M-TaYO4 was studied in HSE (remark: without LO-TO splitting), where its highest zone-center phonon frequency equals 831 cm-1. When it is measured, the highest zone-centre phonon is 825 cm⁻¹ (powder, Raman at room temperature). FeGe4P4 [No. 1] was studied in HSE, where its calculated least direct gap equals 1.87 eV.